DFT results

r²SCAN gives Al2S2Se [C2/m] a m_h* (harmonic average over directions) of 0.655 m_e.
M06-2X predicts that RuNO2F6 [Cmmm] (at 6 GPa) has a calculated band gap of 7.51 eV.
r²SCAN gives Al5P2Sb3 [R3m] a lowest zone-centre optic mode frequency (negative when imaginary) of 43.86 cm⁻¹, a mean phonon thermal conductivity κ_ph at a temperature of 300 K of 26.72 W m⁻¹ K⁻¹, an in-plane (⊥ c) lattice thermal conductivity at 300 K of 31.07 W m⁻¹ K⁻¹ and an average κ_L at 300 K (isotopically pure) of 27.20 W m⁻¹ K⁻¹.
r2SCAN+D3(BJ) gives BiP3O4F4 [P1] a density of 3.974 g/cm3, a mean NN distance of 1.666 angstrom, a unit cell dimension a of 5.122 angstrom, a lattice parameter b of 6.120 angstrom, a lattice parameter c of 6.872 angstrom and an avg. NN distance at the Bi site (3 neighbors) of 2.165 angstrom.
PBEsol predicts that face-centered cubic palladium (+1.6% [111] uniaxial strain, lateral dimensions fixed) has an ab-plane electron-phonon resistivity at 300 K of 8.287 micro-ohm cm, a phonon-limited resistivity along the c axis at 300 K of 8.848 micro-ohm cm, an electron-phonon coupling strength λ of 0.340 and an electronic mean free path at T = 300 K of 7.335 nm. When unstrained Pd (Fm-3m) is measured, the resistivity is 10.8 μΩ cm (bulk value) and the resistivity is 10.8 μΩ cm (293 K).
HSE06 predicts that PbSrC4N4S4 [C2] (remark: without LO-TO splitting) has a top zone-centre optical mode of 2144 cm⁻¹.
r²SCAN predicts that Na2CaPbCl6 [R3] has an average high-frequency dielectric constant of 2.912, a zero-frequency electronic refractive index (directional average) of 1.706 and a n_e − n_o of -0.006.
MS-B86bl predicts that Ni2CuAl [Pmmm] has an E_f of -0.37 eV atom⁻¹. Experimentally, Ni2CuAl (alloy, Pm-3m) has a formation enthalpy of -155.6 kJ/mol (high-temperature direct reaction calorimetry).
EAM (force field) predicts that Au7Cu [Fmmm] has a lowest zone-centre optic mode frequency (negative when imaginary) of 50.92 cm⁻¹.
HSE06 gives La2YCu3O6 [C2/m] an energy relative to the composition-weighted average of YCuO2 and LaCuO2 in their R-3m forms of 8.839 meV/atom.
PBEsol gives Mg2BaP2O8 [R-3] a lowest zone-centre optic mode frequency (negative when imaginary) of 84.67 cm⁻¹, an average high-frequency dielectric constant of 2.936, a mean phonon thermal conductivity κ_ph at a temperature of 300 K of 3.691 W m⁻¹ K⁻¹, an in-plane (⊥ c) lattice thermal conductivity at 300 K of 4.713 W m⁻¹ K⁻¹, a lattice thermal conductivity κ_L along c at 300 K of 1.649 W m⁻¹ K⁻¹ and an average κ_L at 300 K (isotopically pure) of 3.725 W m⁻¹ K⁻¹.
WC gives InNaSTe [Cc] an E_f of -0.73 eV atom⁻¹.